Simulation summary

Compound & Symmetry & System & Method & Remark & Result & measured \\
\hline
O$_{2}$Ti & P3$_{2}$21 & - & DFT-HSE06 & - & calculated minimum direct energy gap 5.147 eV & O2Ti (anatase, I41/amd): smallest direct gap 3.98 eV (experiment quoted from earlier work) \\
MgMn$_{4}$O$_{8}$ & R-3m & spins antiparallel between neighbouring (11-20) planes & DFT-PBE & doubtful: it includes the strain energy of another functional's geometry & E − E$_{FM}$ (FM-initialized reference) -44.69 meV per Mn atom & - \\
HfZrO4 & Cmmm & - & DFT-r2SCAN & doubtful: it includes the strain energy of another functional's geometry & ΔE relative to P-4m2 13.91 meV per atom & - \\
I$_{2}$O$_{6}$Zn & P2$_{1}$ & - & DFT-r2SCAN & - & minimum first-shell coordination distance d$_{min}$ of O 1.819 Å; d$_{max}$ from O to its first coordination shell 2.082 Å & - \\
Pd$_{3}$RuSi$_{8}$ & C2/m & under 4.5 GPa & DFT-PBE & - & calculated bandgap 0.0 eV & - \\
NbO$_{4}$Ru & Cmmm & biaxially strained by +2.4% in the (001) plane & DFT-r2SCAN & - & total magnetic moment per atom 0.2 μB/atom & - \\
Ge$_{4}$Si$_{3}$Sn & I-42m & shear strain of +3.6% between the [001] and [110] directions & DFT-PBEsol & - & energy relative to the unstrained structure 5.564 meV per atom; shearing stress (τ) 2.168 GPa & - \\
TaVN2 & P3m1 & at 1.5 GPa & DFT-PBEsol & - & average volume per atom 12 A^3/atom & - \\